At the PET-OMat-S (machine-learned potential) level, Mg2PbHg4Te7 [R3m] shows an energy of formation of -0.4 eV/atom. According to PBEsol+SOC, HoTeH [P-6m2] (remark: not the ground state) has a net moment of 1.3 μB/atom. According to PBEsol+D3, zinc-blende ZnO (shear strain of +2.25% between the [110] and [001] directions) has an energy relative to the unstrained cell of 0.866 meV/atom and a shear stress of 1.053 GPa. According to PET-OMat-S (machine-learned potential), Sn3GeSi2 [C222] has a volume of 29 Å³/atom. At the GGA-PBEsol level, lanthanum lutetium oxide [P3m1] (uniaxial [11-20] strain of -1.5%) (remark: doubtful) shows a mean electron mass of 1.10 m_e. At the r2SCAN meta-GGA level, Na2Ba2UO2S4 [P-1] (+1.5% biaxial strain in the (001) plane) shows a lattice constant a of 6.484 Å, a lattice constant b of 6.842 Å, a lattice constant c of 6.730 Å, a density of 4.559 g/cm³, a mean distance to the nearest neighbour of 2.440 Å and a shortest distance from Na to its first shell of neighbours of 2.440 Å. At the PET-OMat-S (machine-learned potential) level, Sr2CuFeO3Se [P4/nmm] shows an elastic constant C44 of 37.31 GPa, a Poisson's ratio (Hill average) of 0.292, a longitudinal speed of sound in a polycrystal of 5.046 km/s, a transverse speed of sound in a polycrystal of 2.734 km/s and an elastic Debye temperature of 360.7 K. According to DD-RSH-CAM, BZO [R-3] has a calculated band gap of 7.1 eV. Experiment gives BaZrO3 (Pm-3m) a band gap of 5.02 eV (powder, diffuse reflectance). At the TM level, In3Ga2As3Sb2 [Imm2] (uniaxial [010] strain of -1.5%) shows an energy relative to the unstrained cell of 1.525 meV/atom and a uniaxial stress, positive in tension of -1.059 GPa. According to BLYP, SrZrSb2 [R-3m] (constrained to the SrTiSb2 lattice) has a density of states within about 0.2 eV of the Fermi level of 0.219 states/eV per atom and a mean Fermi velocity of 5.841 10⁵ m/s. According to r2SCAN meta-GGA, LaCoSb [I4_1md] has a bulk modulus of 91 GPa. At the r2SCAN+rVV10 level, SnSTe [Cm] shows a volume of 30 Å³/atom.